First-principles data

C (space group Fd-3m) / r2SCAN+D3(BJ)-ATM / cell volume per atom 5.6 Å3/atom; vs experiment: volume 5.67 Å³/atom (293 K, diffraction)